DFT results

With SevenNet-l3i5 (machine-learned potential), we obtain for Pb4BiSbBr2 (Cmmm) a volume per atom of 34.2 Å3/atom.
Calculations on La4CoAg2 (C2/m) (at 2 GPa) with DFT (PBEsol) yield a calculated energy band gap of 0.00 eV.
With hybrid DFT (HSE06), we obtain for Pb2S3 (C2/c) a calculated smallest direct gap of 1.605 eV.
With DFT (PBEsol), we obtain for LiScPdGe (P4/nmm) a configurational energy (F-43m ordering taken as zero) of 261.0 meV per atom.
Calculations on Co5AgAl6 (Cmmm) with DFT (PBEsol) yield a net spin moment of 0.16 μ_B/atom.
Calculations on Ga3Al3Sb2PAs3 (Cm) (+3% [100] uniaxial strain) with optB88-vdW (remark: doubtful) yield a conduction-band effective mass of 0.20 m_0.
Calculations on V7Fe (I4/mmm) with hybrid DFT (HSE06) yield a formation energy of 0.04 eV per atom.
Calculations on Rh5Co (P4/mmm) (-1% [001] uniaxial strain) with DFT (PBEsol) yield a N(E) within ~0.4 eV of E_F of 1.385 states/eV per atom, a maximum atom-resolved spin moment of 1.583 Bohr magnetons, a strain energy of 1.208 meV per atom and a uniaxial normal stress (compression negative) of -2.826 GPa.
With G0W0+BSE, we obtain for C6H8Al2O4 (P-1) a binding energy E_b of the lowest-energy direct exciton of 1.398 eV, a photon energy of the first optically allowed exciton resonance of 4.411 eV and a refractive index at λ = 589 nm from the Bethe–Salpeter equation of 1.777.
With DFT (r2SCAN), we obtain for Mn5CuGe2 (Amm2) (-3% [010] uniaxial strain) a longest Ge–X distance (X = first-shell neighbor) of 2.741 Å and a ⟨ε_⊥⟩ of 0.590 %.
With DFT (r2SCAN), we obtain for UCd2O5 (C2/c) (biaxial ε_∥ = +3%, (001) plane) a volume per atom of 14.8 Å3/atom.
With hybrid DFT (HSE06), we obtain for CsAlTe2 (C2/c) a Debye temperature from elastic wave velocities of 106.8 K.
Calculations on Ni3Si (Pm-3m) with hybrid DFT (HSE06) yield a volume per atom of 10.4 Å3/atom.
Experiment gives Ca3Al2O6 (Pm-3m) a volume of 13.43 Å³/atom (diffraction). Calculations on Ca3Al2O6 (I4/mmm) with MACE-MPA-0+D3(BJ) (machine-learned potential) yield a volume per atom of 11.6 Å3/atom.
With DFT-LDA, we obtain for Mn2Ta2CSi2 (I4/mmm) a N(E) within ~0.2 eV of E_F of 0.755 states/eV per atom, a spin polarisation of the electronic states near the Fermi level of -23.12 % and a maximum atom-resolved spin moment of 0.412 Bohr magnetons.
In experiments on C6H6O7 (P212121) at ambient pressure, the volume is 9.64 Å³/atom (292 K, diffraction). Calculations on C6H6O7 (P212121) (at 1.5 GPa) with PET-MAD-S 1.6+D3(BJ) (machine-learned potential) yield a volume per atom of 8.6 Å3/atom.
With MS0, we obtain for Zr3AlN (Cmcm) ([001] axis strained by +3%, remaining dimensions unchanged) a N(E) within ~0.2 eV of E_F of 0.522 states/eV per atom.
Calculations on NbSn2S3Se3 (R3) with PBEsol+DMFT yield a largest long-lived d-shell local moment in the paramagnetic state of 0.146 Bohr magnetons, a largest instantaneous d-shell magnetic moment of 1.669 Bohr magnetons and a quasiparticle mass enhancement of 1.062.
With hybrid DFT (HSE06), we obtain for Cd2Zn2Se3Te (C2) (biaxial ε_∥ = +0.5%, (001) plane) a conduction-band effective mass of 0.11 m_0.
In experiments on GaAl2N3 (alloy, P63mc), the band gap is 4.87 eV (film, optical transmittance and reflectance). With hybrid DFT (HSE06), we obtain for GaAl2N3 (Imm2) a calculated smallest direct gap of 4.606 eV and an optical transition energy (median) of 9.789 eV.
Calculations on Cs4Pd2Te3Se (C2/m) (Cm configuration, 0% heteroatomic pairs) with optB88-vdW yield a conduction-band effective mass of 0.62 m_0.
With DFT (PBEsol), we obtain for pyrochlore Lu2V2O7 (Fd-3m) (no spin) a volume per atom of 10.9 Å3/atom.
With DFT-LDA, we obtain for MnTeS2 (R-3m) (+1% biaxial strain in the (0001) plane) a strain energy of 2.112 meV per atom and an average of the two in-plane principal stresses (tension taken as positive) of 1.685 GPa.
With vdW-DF2, we obtain for EuAuTeF (P4/nmm) (remark: doubtful: it relaxed to a cell whose proportions differ from the given one's by over 8%) a calculated energy band gap of 0.00 eV.
Calculations on TaVNi12In2 (I4/mmm) with DFT (r2SCAN) yield a density ρ of 10.06 g cm⁻³, a mean NN distance of 2.501 Å, an a-axis length of 5.153 Å, a c of 14.49 Å and an average nearest-neighbor distance at the 12-coordinate Ta site of 2.545 Å.
Calculations on Cu2CdSiTe4 (Ama2) (+4.5% shear strain between [100] and [010]) with DFT (PBEsol) yield a strain energy of 2.570 meV per atom and a tangential stress of 0.666 GPa.
With DFT (r2SCAN), we obtain for Ru4Ni2Pd3 (Immm) a calculated energy band gap of 0.00 eV.
With r2SCAN+D3(BJ), we obtain for ordered Ta0.5Nb0.5S2 (P2/m) a N(E) within ~0.2 eV of E_F of 0.535 states/eV per atom.
With SevenNet-0 (machine-learned potential), we obtain for a sheet of SnS2 (remark: without LO-TO splitting) a highest optical phonon frequency at Γ of 274 cm⁻¹.
Calculations on Au4Pb (I4/mmm) with DFT (r2SCAN) yield a volume per atom of 24.2 Å3/atom.
With hybrid DFT (HSE06), we obtain for InGa3NAs3 (P3m1) a N(E) within ~0.2 eV of E_F of 0.074 states/eV per atom.
With r2SCAN+rVV10, we obtain for As2SeTe2 (R-3m) a second-order elastic constant C13 of 18.19 GPa, a second-order elastic constant C33 of 36.15 GPa, a second-order elastic constant C44 of 15.76 GPa and a Poisson's ratio (Voigt–Reuss–Hill average) of 0.232.